zircon-type LuVO4 (I41/amd), +2.4% biaxial strain in the (001) plane by HSE06 hybrid DFT -> lattice constant a 7.204 Å, lattice constant c 6.134 Å, density 6.048 g/cm³, mean distance to the nearest neighbour 1.805 Å, shortest distance from Lu to its first shell of neighbours 2.333 Å, longest distance from Lu to its first shell of neighbours 2.385 Å; vs experiment: LuVO4 (zircon-type, I41/amd): density = 6.266 g/cm³ (single crystal, 296 K, X-ray density, single-crystal X-ray diffraction); unstrained LuVO4 (I41/amd): a = 7.027, c = 6.231 Å (295 K, powder XRD)
trigonal GaAl3N2As2 (P3m1, #156), at the lattice parameters of GaAl3N2P2 by MS1 -> density of states within about 0.2 eV of the Fermi level 0.069 states/eV per atom
MoW3Se12 (R-3) by DFT (PBEsol) -> transverse speed of sound in a polycrystal 2.821 km/s, elastic Debye temperature 334.2 K
rhombohedral GeSi7C2 (R3m, #160), at p = 6 GPa by HSE12s -> density of states within about 0.2 eV of the Fermi level 0.064 states/eV per atom
triclinic CH2P4 (P1, #1) by HSE06+D3(BJ) -> computed band gap 1.47 eV
orthorhombic MnIrPtAu (Pmmm, #47) by PET-OMat-S (machine-learned potential) (remark: not the ground state) -> volume 15.3 Å³ per atom
AgHg2InSe4 (I-42m) by PBEsol+D3(BJ) (remark: doubtful: it includes the strain energy of another functional's geometry) -> formation energy -0.21 eV per atom
trigonal InAl3AsSb3 (P3m1, #156) by HSE12 -> computed band gap 0.50 eV
ZrRuSi2 (R-3m), on the lattice of ZrCoSi2 by SG4 -> resistivity times mean free path, ρλ (in the basal plane) 11.27 10⁻¹⁶ Ω m², resistivity times mean free path, ρλ (along c) 19.49 10⁻¹⁶ Ω m²
Cs4BiAsSb4 (Fmm2), on the lattice of Fr4BiAsSb4 by PET-MAD-S 1.6 (machine-learned potential) (remark: without LO-TO splitting) -> highest zone-center phonon 219 cm⁻¹
Ba2Sr2Pd (P4/mmm) by r2SCAN meta-GGA -> volume 48.8 Å³ per atom
triclinic HFeO2 (P1, #1) by MN15 -> computed band gap 5.13 eV
NaCl-type thallium monobromide by DFT (PBEsol) -> bulk modulus 21 GPa; vs experiment: TlBr (Pm-3m): bulk modulus = 22.5 GPa (single crystal, 293 K, from single-crystal elastic constants)
NbAuLi (Cmme), at 12 GPa by HSE06 hybrid DFT -> lowest optical phonon at the zone centre (negative if imaginary) 55.94 cm⁻¹
Ti2CuZn (I4/mmm) by PET-OMat-S (machine-learned potential) -> lowest optical phonon at the zone centre (negative if imaginary) 136.1 cm⁻¹
MgBeZn2S4 (P3m1) by TM (remark: doubtful: the cell isn't fully relaxed) -> formation energy -0.97 eV per atom
Sr4BeCdP2As2 (Pm) by DFT (PBEsol) -> lowest optical phonon at the zone centre (negative if imaginary) 45.28 cm⁻¹
rhombohedral Ge7Si5C2 (R3m, #160) by r2SCAN meta-GGA -> lattice constant a 3.738 Å, lattice constant c 64.75 Å, density 4.279 g/cm³, mean distance to the nearest neighbour 2.230 Å
ZnPbAs2 (R3m), on the lattice of ZnSnAs2 by r2SCAN meta-GGA -> mean distance to the nearest neighbour 2.502 Å, mean distance from the Pb site to its 4 nearest neighbours 2.688 Å
tetragonal Co4Ga3Ge (P4/mmm, #123), +0.5% [110] uniaxial strain by DFT (PBEsol) (remark: without LO-TO splitting) -> highest zone-center phonon 246 cm⁻¹
rhombohedral Li4NCl (R-3m, #166) by GLLB-SC (remark: doubtful) -> electron effective mass 0.49 electron masses
Nb4Rh (R-3m) by MACE-MPA-0 (machine-learned potential) -> lowest optical phonon at the zone centre (negative if imaginary) 117.1 cm⁻¹
tetragonal MgPb2ZnSe4 (P-42m, #111) by GLLB-SC -> electron effective mass 0.31 electron masses
monoclinic LiCuP2 (C2/m, #12), at the lattice parameters of LiAuP2 by HSE06 hybrid DFT -> mean distance to the nearest neighbour 2.355 Å, mean distance from the Cu site to its 2 nearest neighbours 2.288 Å